Simulation summary

* GaAl$_4$P$_5$ (I$\bar{4}$): PBEsol+SOC computed lowest direct band-gap energy E$_{dir}$ 1.937 eV
* CoCuGa$_2$ (I$\bar{4}$m2): DFT (r2SCAN) volume per atom 12.3 Å³ per atom
* Al$_4$P$_3$Sb (R3m), +2.4% uniaxial strain along [0001]: DFT (r2SCAN) energy relative to the unstrained structure 5.819 meV atom⁻¹, uniaxial tensile stress (negative in compression) 3.442 GPa
* Y$_2$TeS (P6$_3$/mmc): DFT (r2SCAN) DOS within ~0.2 eV of E$_F$ 0.273 states/eV per atom
* K2HgTe2 (I4/mmm): rMGGAC hole effective mass m$_h$* harmonically averaged over directions 0.968 mₑ, median optical transition energy 5.434 eV
* Ba$_2$In$_2$O$_5$ (P4/mmm), on the lattice of Ba2Sc2O5: DFT (r2SCAN) computed VBM–CBM gap 0.78 eV [observed: Ba2In2O5 (Ima2): optical gap = 2.94 eV (at an unstated temperature, by diffuse reflectance spectroscopy, on a polycrystal)]
* Ir$_3$Ge (I4/mcm): hybrid DFT (HSE06) Debye temperature from elastic constants 370.1 K
* SrMgAl$_3$ (I$\bar{4}$m2): DFT (r2SCAN) out-of-plane (c-axis) ρλ product 44.58 10⁻¹⁶ Ω m²